Calculated properties

DFT (r2SCAN) predicts that YCo₃Ni₂ [P6/mmm] has an E_form of -0.14 eV/atom. r2SCAN+rVV10 predicts that CuPtTe₄ [P2/m] has an E_form of -0.22 eV/atom. r2SCAN+rVV10 gives AgCd2GaTe2S2 [Cm] an E_form of -0.43 eV/atom. r2SCAN+DMFT at 600 K with a fixed double counting, paramagnetic gives FeCo10B3 [Fm-3m] (double counting: fixed, kelvin: 600) a band gap of the paramagnetic state from DMFT of 0.0 eV, a maximum persistent local magnetic moment along one axis in the paramagnetic state (DMFT) of 2.36 μB and a largest DMFT instantaneous local moment m_inst along the spin quantisation axis of 2.69 μB. the study of a defect (r2SCAN, against HSE06's band edges) gives the Cu interstitial (Cuᵢ) in Mg₂AsN₃ [Cmc2₁] a formation energy of the defect with the Fermi level at mid-gap, under growth conditions that favour it of 3.35 eV and an energy to form the interstitial from its elemental reservoir at a mid-gap Fermi level of 3.35 eV. hybrid DFT (HSE06) predicts that Ca(SCN)₂ [C2/c] has a calculated E_gap of 4.59 eV. r2SCAN+U gives BiNb₈Mo₇O₃₂ [Fmmm] an E_form of -2.53 eV/atom. r2SCAN+U+rVV10 gives Cs₂NaMoCl₆ double perovskite a shear modulus of 16 GPa and an E-modulus of 40 GPa. r2SCAN+rVV10 predicts that Ag4Bi2O5 [Pnna] has a volume per atom of 16.0 A^3/atom. When it is measured, the volume is 16.22 Å³/atom (diffraction). r2SCAN+rVV10 gives Cu₁₆Mg₇PdGe₈Te₃₂ [I4̄2m] a volume per atom of 27.8 A^3/atom. RPBE gives the (001) surface of Fe6SnGe [P4/mmm] (slab: large) (remark: relaxed again to a c axis 13% shorter than its try's) a RPBE-calculated oxygen adsorption energy ΔE_O* of -0.507 eV. hybrid DFT (HSE06) gives LiLuW₂O₈ [P2/c] a calculated E_gap of 5.11 eV. DFT (r2SCAN) predicts that FePt3Be2 [P4/mmm] has a volume per atom of 12.2 A^3/atom. DFT (r2SCAN) gives Be₂PbGeP₄ [I4̄] an E_form of -0.20 eV/atom. r2SCAN+rVV10 gives a neutral Cd-site vacancy (V(Cd)) in Cd₅OS₄ [I4̄m2] a net moment change per monovacancy (ΔM_vac) of 0.00 μB. DFT (r2SCAN) predicts that SiN2 [Pa-3] has a magnetization M of 0.00 μB per atom. r2SCAN+U ΔSCF, scaled to measurement gives Sr₃(BO₃)₂ [R3̄c] a predicted lowest 4f → 5d excitation energy of Eu²⁺ of 2.66 eV. hybrid DFT (HSE06) predicts that CsLaZnTe₃ [Cmcm] has a calculated E_gap of 2.32 eV. In the lab, it shows a band gap of 2.12 eV (orthorhombic, approximate). hybrid DFT (HSE06) predicts that Cd₂B₂O₅ [P1̄] has a calculated smallest valence-to-conduction band separation at the same k-point of 4.38 eV. DFT (r2SCAN) predicts that the (113) surface of TaPd6Ag [P4/mmm] has a surface energy γ of 1.64 J/m^2. r2SCAN+rVV10 gives BaCdAs₂O₇(010) surface [P1̄] an electron affinity Eea calculated with a semilocal XC functional of 3.83 eV and a depth of the valence band maximum below the vacuum level in semilocal DFT of 7.30 eV. DFT (r2SCAN) gives SrPdAl [Pbcm] a density of 5.30 g/cm^3, an energy above the convex hull of competing phases of 13 meV per atom, an E_coh of 3.83 eV/atom and an electronic DOS g(EF) of 0.41 per eV per atom. DFT (r2SCAN) gives V₁₁Ge₈(001) surface [Pnma] a surface energy γ of 2.02 J/m^2. DFT (r2SCAN) gives MgTa₂O₆(100) surface [P4₂/mnm] a molecular H₂ adsorption energy (DFT, r2SCAN) of -0.17 eV.